r²SCAN run on WC-type niobium mononitride, -0.5% uniaxial strain along [0001] finished: frequency of the lowest Γ-point optical mode (negative values denote imaginary frequencies) = 523.6 cm⁻¹
GFN1-xTB (tight binding) run on C (carbon), two-dimensional crystal, +0.8% biaxial strain in its plane (remark: without LO-TO splitting) finished: ω_max(Γ) = 1454 cm⁻¹
rSCAN run on InS (indium(II) sulfide) (space group #12) finished: electron effective mass m* = 0.27 m₀; vs experiment: InS (orthorhombic, Pnnm): electron mass = 0.4 m_e
r²SCAN run on beta-quartz silicon dioxide, +1% uniaxial strain along [0001] finished: electron effective mass m* = 0.52 m₀; vs experiment: SiO2 (amorphous): electron mass = 0.5 m_e (film, tunnelling effective mass, thermally grown thin oxide, Fowler-Nordheim tunnelling)
SevenNet-0 (machine-learned potential) run on Ag3GaO3 (space group #155) (remark: without LO-TO splitting) finished: ω_max(Γ) = 640 cm⁻¹
GGA-PBEsol run on TiTa (space group #65), +3% biaxial strain in the (001) plane, other dimensions held finished: electronic density of states near the Fermi level (within about 0.2 eV) = 1.856 states/eV per atom, mean magnitude of the group velocity on the Fermi surface = 3.403 10⁵ m/s, E(ε) − E(0) = 31.52 meV per atom, mean in-plane stress (negative in compression) = 9.509 GPa
PBE+rVV10L run on WMoS2Se2, two-dimensional crystal, +3.2% biaxial strain in its plane finished: computed min. direct gap = 1.292 eV
GGA-PBEsol run on RbAu3O2 (space group #164) (remark: without LO-TO splitting) finished: ω_max(Γ) = 539 cm⁻¹
LDA run on Sb2Te3 (antimony tritelluride) (space group #62), +1% biaxial strain in the (100) plane finished: E(ε) − E(0) = 1.196 meV per atom, mean in-plane stress (negative in compression) = 0.593 GPa
GGA-PBEsol run on Ga2AlN3 (space group #156), +1.6% biaxial strain in the (10-10) plane, other dimensions held finished: E(ε) − E(0) = 7.732 meV per atom, mean in-plane stress (negative in compression) = 6.956 GPa
GGA-PBE run on CdSnSeTe (space group #160) finished: density ρ = 6.434 g/cm^3, average distance from each atom to its closest neighbor = 2.986 Å, a = 4.328 Å, lattice constant c = 20.89 Å, average Cd-site bond length (6 nearest neighbors) = 2.994 Å
GGA-PBE run on t-hafnium dioxide finished: density ρ = 10.38 g/cm^3, average distance from each atom to its closest neighbor = 2.064 Å, a = 3.589 Å, lattice constant c = 5.229 Å, average Hf-site bond length (4 nearest neighbors) = 2.064 Å; vs experiment: HfO2 (phase not stated): density = 10 g/cm³
GFN1-xTB (tight binding) run on Cu (space group Fm-3m), +1.5% biaxial strain in the (110) plane finished: mean atomic volume = 14 Å3/atom; vs experiment: unstrained Cu (Fm-3m): volume = 11.81 Å³/atom (diffraction)
MACE-MPA-0 (machine-learned potential) run on Ti4C3 (space group #160), -2% uniaxial strain along [0001] finished: mean atomic volume = 12 Å3/atom
GGA-PBE run on ZnGa2Te4 (zinc gallium telluride) (space group #39) finished: density ρ = 5.386 g/cm^3, average distance from each atom to its closest neighbor = 2.656 Å, a = 8.578 Å, b-axis lattice constant = 8.571 Å, lattice constant c = 12.00 Å; vs experiment: ZnGa2Te4 (tetragonal): density = 5.57 g/cm³
MACE-MPA-0 (machine-learned potential) run on L10 AuPd finished: G_H = 37.55 GPa, E_VRH = 103.4 GPa, stiffness matrix element C11 = 176.2 GPa, stiffness matrix element C12 = 102.1 GPa, stiffness matrix element C13 = 135.2 GPa, stiffness matrix element C33 = 165.3 GPa
SevenNet-0 (machine-learned potential) run on La2Sc4InGaN8 (space group Cmmm) finished: formation energy from the elements = -1.2 eV/atom
r²SCAN run on HfNi6Al (space group P4/mmm) (remark: doubtful) finished: electronic density of states near the Fermi level (within about 0.2 eV) = 0.617 states/eV per atom
HSE run on SnSb2S2Te2 (space group #160) (remark: doubtful: the step to a band edge, which was taken from another method's bands, may not hold here) finished: computed min. direct gap = 0.302 eV
LDA run on 2H-gallium(III) phosphide, +2% biaxial strain in the (10-10) plane finished: frequency of the lowest Γ-point optical mode (negative values denote imaginary frequencies) = 76.95 cm⁻¹
r2SCAN+rVV10 run on In5GaSe6, sheet (remark: doubtful) finished: E_vac − E_VBM = 6.1 eV
r²SCAN run on VCuI2H (space group #10) (remark: doubtful: it includes the strain energy of another functional's geometry) finished: formation energy from the elements = -0.1 eV/atom
r²SCAN run on SnSe (tin(II) selenide), two-dimensional crystal (remark: doubtful: it relaxed to a cell whose proportions differ from the given one's by over 8%) finished: computed band-gap energy = 1.5 eV
r2SCAN+rVV10 run on TlBi (space group #123) finished: mean atomic volume = 31 Å3/atom
GGA-PBEsol run on V3BiSb (space group #166), +0.5% biaxial strain in the (0001) plane finished: electronic density of states near the Fermi level (within about 0.2 eV) = 1.129 states/eV per atom, E(ε) − E(0) = 0.633 meV per atom, mean in-plane stress (negative in compression) = 1.000 GPa
GGA-PBEsol run on CdSbS2Br (space group #12), -3% uniaxial strain along [100] finished: E(ε) − E(0) = 2.975 meV per atom, uniaxial stress σ (positive in tension) = -1.314 GPa
GGA-PBE run on InGa2Al2Sb5 (space group #8) finished: mean atomic volume = 31 Å3/atom
GW (G₀W₀@PBE) run on layered lithium niobite finished: computed min. direct gap = 2.443 eV
PBE+U run on NaMnMo2O8 (space group #15) finished: a = 9.736 Å, b-axis lattice constant = 11.94 Å, lattice constant c = 5.013 Å, β angle of the conventional unit cell = 92.50 degrees
GGA-PBEsol run on hexagonal tripotassium antimonide finished: computed band-gap energy = 0.4 eV; vs experiment: band gap = 1.1 eV (hexagonal, Na3As type, n-type)
GGA-PBEsol run on HfCo2Si (space group P4/mmm), +1% uniaxial strain along [110] finished: mean ε_trans = -0.317 %
PET-OMAD-S (machine-learned potential) run on V2NbTa2C5 (space group #44) finished: frequency of the lowest Γ-point optical mode (negative values denote imaginary frequencies) = 87.98 cm⁻¹